DFT results

formula, space group, observed, theory, volume per atom [Å^3/atom]
intermetallic LiPd2Sn, Fm-3m, volume 15.36 Å³/atom (diffraction), DFT-r2SCAN, 15.6